Computed values

rhombohedral Pb₅S₂SeTe₂ (R3m, No. 160)
functional: MACE-MPA-0 (machine-learned potential)
E_form: -0.35 eV/atom

trigonal TaCoRe (P3m1, No. 156)
functional: PBE
net spin moment: 0.71 μB/atom

tetragonal barium zirconium oxide (I4/mcm, No. 140), [001] axis strained by -1.5%, remaining dimensions unchanged
functional: HSE06@PBE
calculated energy gap: 5.10 eV
experiment: unstrained BaZrO3 (Pm-3m): band gap 5.1 eV (powder, UV-vis diffuse reflectance)

B1 lanthanum monoselenide
functional: PET-OMat-S (machine-learned potential)
remark: without LO-TO splitting
highest phonon wavenumber at q = 0 (without LO–TO splitting): 175 cm⁻¹

monoclinic GaAlS₃ (C2/m, No. 12)
functional: SevenNet-0 (machine-learned potential)
cell volume per atom: 19.3 Å3/atom

orthorhombic TaWMo₂S₈ (Pmm2, No. 25)
functional: PBE+D3(BJ)
lattice parameter a: 3.191 Å
cell parameter along the b axis: 11.97 Å
c-axis lattice parameter: 5.534 Å
calculated density: 6.387 g/cm^3
mean NN distance: 2.411 Å
min. S–1NN distance: 2.407 Å

monoclinic AsPN₂I₄ (Cm, No. 8)
functional: PBE+D3(BJ)
directionally averaged hole effective mass (harmonic mean): 1.401 mₑ

trigonal In₂AlAs₃ (P3m1, No. 156)
functional: LDA
θ_D from elastic constants: 279.7 K

ZrPtS2Se2, sheet
functional: PBEsol
remark: doubtful
electron affinity χ: 5.05 eV

tetragonal Fe₂Si₃ (P4̄c2, No. 116)
functional: WC
calculated energy gap: 0.23 eV

trigonal YLuAl₂O₆ (P3̄m1, No. 164), (101̄0) plane strained biaxially by +1%
functional: r2SCAN
c-axis lattice parameter: 11.55 Å
calculated density: 5.896 g/cm^3
mean NN distance: 1.932 Å
min. Lu–1NN distance: 2.224 Å
longest Lu–neighbour distance in the first coordination sphere: 2.235 Å
strain component in the direction normal to (101̄0): -1.009 %

TiSn2S3Se3, sheet, +1% uniaxial strain along a shortest lattice vector
functional: r2SCAN
mean NN distance: 2.531 Å
distance between the outermost atomic planes: 2.939 Å
min. S–1NN distance: 2.394 Å
longest S–neighbour distance in the first coordination sphere: 2.644 Å
transverse in-plane strain ε_trans: -0.300 %

rhombohedral ordered Ba₀.₅Sr₀.₅O (R3̄m, No. 166)
functional: HSE06@PBE
calculated lowest direct band-gap energy E_dir: 4.003 eV

monoclinic Hf₂Ti₃Mo₃N₈ (Pm, No. 6)
functional: PBE
lattice parameter a: 6.087 Å
cell parameter along the b axis: 3.048 Å
c-axis lattice parameter: 9.048 Å
calculated density: 8.905 g/cm^3
mean NN distance: 2.113 Å
β (conventional cell): 90.22 °

Mn (P4132)
functional: PBEsol
lattice parameter a: 5.942 Å
calculated density: 8.695 g/cm^3
mean NN distance: 2.327 Å
shortest interatomic distance involving Mn: 2.267 Å
experiment: Mn (α, A12, I-43m): density 7.43 g/cm³ (293 K)

cubic indium monophosphide (F4̄3m, No. 216), (001) plane strained biaxially by +2%
functional: PBEsol
energy difference ΔE with respect to the unstrained lattice: 5.011 meV per atom
average in-plane stress (tensile positive): 1.691 GPa